Simulation summary

We ran OFR2 on Al<sub>2</sub>Au<sub>2</sub>Sn in P3m1 (remark: doubtful: it includes the strain energy of another functional's geometry) and found that its enthalpy of formation is -0.05 eV/atom.
We ran optB88-vdW on NbMo<sub>2</sub>PtTe<sub>8</sub> in P2/m and found that its D(E) averaged from about 0.4 eV below to about 0.4 eV above E<sub>F</sub> is 0.805 states/eV per atom.
When Pd<sub>2</sub>As in Cmc2<sub>1</sub> is calculated with r2SCAN+rVV10, the D(E) averaged from about 0.4 eV below to about 0.4 eV above E<sub>F</sub> is 0.361 states/eV per atom.
When C<sub>19</sub>H<sub>14</sub>F<sub>6</sub>N<sub>2</sub> in P-1 (at 0.5 GPa) is calculated with HSE06+D3, the atomic volume is 9.8 Å^3/atom. Experiment gives C19H14F6N2 (P-1) at ambient pressure a volume of 10.38 Å³/atom (90 K, diffraction).
When AlCo3 in Pm-3m is calculated with DFT (PBEsol), the a-axis lattice constant is 3.529 Å.
We ran DFT (PBEsol) on Hf<sub>2</sub>PbC in P6<sub>3</sub>/mmc and found that its atomic volume is 17.6 Å^3/atom.
We ran PBEsol+DMFT on C<sub>8</sub>H<sub>5</sub>NiS<sub>5</sub> in P2<sub>1</sub> and found that its largest long-lived d-shell local moment in the paramagnetic state is 0.136 μB, its maximum equal-time d-shell moment is 0.948 μB and its effective mass enhancement is 1.071.
When C<sub>8</sub>H<sub>4</sub>N<sub>2</sub>S<sub>2</sub> in P2<sub>1</sub>/c (at 6 GPa) is calculated with HSE06+D3(BJ), the conduction-band effective mass is 3.63 m₀.
When MnNiV<sub>2</sub>O<sub>7</sub> in C2 (-3% uniaxial strain along [001]) is calculated with HSE06 hybrid DFT (remark: not the ground state; doubtful: it relaxed to a cell whose proportions differ from the given one's by over 8%), the net magnetic moment μ is 0.64 μB per atom.
When GdKSe<sub>2</sub> in R-3m is calculated with HSE06 hybrid DFT, the enthalpy of formation is -1.95 eV/atom.
We ran DFT (PBEsol) on AgKMnTe2 in I-4m2 and found that its atomic volume is 28.0 Å^3/atom.
When AgCO<sub>3</sub> in R-3c (+3% biaxial strain in the (0001) plane) is calculated with CHGNet 0.3.0 (machine-learned potential), the strain energy is 4.330 meV per atom and the average of the two in-plane principal stresses (tension taken as positive) is 2.273 GPa.
We ran mBEEF on AlB2-type YSi<sub>2</sub> (-2% uniaxial strain along [0001]) and found that its D(E) averaged from about 0.2 eV below to about 0.2 eV above E<sub>F</sub> is 0.547 states/eV per atom, its average Fermi velocity is 7.370 10⁵ m/s, its strain energy is 2.342 meV per atom and its uniaxial stress (tension positive) is -2.134 GPa.
When ordered Hf<sub>0.5</sub>Ti<sub>0.5</sub>S<sub>2</sub> in I-4 is calculated with PET-MAD-S 1.6+D3(BJ) (machine-learned potential), the enthalpy of formation is -1.39 eV/atom.
When ScMn<sub>2</sub>Al<sub>4</sub> in I4/mmm is calculated with r2SCAN+rVV10, the computed VBM–CBM gap is 0.00 eV.
We ran r2SCAN+D3(BJ) on NbSn2S6 in C2/m (+1.5% uniaxial strain along [001]) and found that its D(E) averaged from about 0.2 eV below to about 0.2 eV above E<sub>F</sub> is 0.199 states/eV per atom, its strain energy is 0.416 meV per atom and its uniaxial stress (tension positive) is 0.489 GPa.